DFT results

PBEsol predicts that the orthorhombic Al$_{3}$CoTaTi (010) surface (Amm2) (7.5 Å thick film) has a density of electronic states g(E) within roughly 0.2 eV on either side of the Fermi level of 0.770 states/eV per atom and a largest on-site spin moment of 0.000 μB.
LAK predicts that Cl on the Se site in trigonal HfTeSe (P3m1) (substituted fraction x = 1/9) (remark: doubtful: it includes the strain energy of another functional's geometry) has a substitution energy of -0.4 eV.
PBE gives Pt substituting for Ag (site 2 of 3) in Ag5In3 (P-3m1) (1 in 20) a density of electronic states g(E) within roughly 0.4 eV on either side of the Fermi level of 0.329 states/eV per atom.
PBE gives a (110) slab of manganosite (MnO) (9.4 Å thick film) (remark: not the ground state) a surface energy of 1.1 J m-2.
PBEsol predicts that orthorhombic NiTiGe (Pnma) has a length of lattice vector a of 6.174 Å, a unit-cell parameter b of 3.706 Å, a lattice parameter c of 7.073 Å, a mass density of 7.353 g/cc, a ⟨d$_{NN}$⟩ of 2.423 Å and a smallest interatomic separation of 2.342 Å. Measurements on NiTiGe (Pnma) find a = 6.244, b = 3.747, c = 7.147 Å (powder, experimental cell quoted from ICSD 53862, on the paper's own axes) and a density of 7.11 g/cm³ (NiTiSi type, 293 K, X-ray density, X-ray diffraction).
bond-order (force field) gives the zinc-blende GaAs (110) surface (10.0 Å thick film) a surface energy of 1.1 J m-2. As measured, it has a surface energy of 0.86 J/m² (zinc-blende, (110) face).
PBE0@PBE gives an isolated sheet of rhombohedral Sb$_{2}$Se$_{2}$Te (R$\bar{3}$m) (3-layer-thick film) a calculated band gap E$_{g}$ of 1.1 eV.
PBEsol gives Ga2Al4P2Sb3As (P1) a ΔE$_{f}$ of -0.3 eV/atom.
PBE+D3(BJ) gives a neutral In vacancy (next to 1 Ga and 3 S) in InGaSSe (P3m1) (32-atom cell) (remark: doubtful) a net spin magnetic moment per cell of 0.223 μB and a largest on-site spin moment of 0.051 μB.
PBEsol predicts that trigonal AlB$_{5}$N$_{6}$ (P31m) has an average electronic part of the relative permittivity of 4.699, an isotropically averaged refractive index n(λ → ∞) of 2.168 and a birefringence (n$_{e}$ − n$_{o}$) of 0.018.
r2SCAN+D4 predicts that a neutral interstitial O atom in body-centered cubic Au (32-atom simulation cell) has a density of electronic states g(E) within roughly 0.4 eV on either side of the Fermi level of 0.280 states/eV per atom.
PBE gives Ti2HfCN2 (Immm) a density of electronic states g(E) within roughly 0.2 eV on either side of the Fermi level of 0.336 states/eV per atom.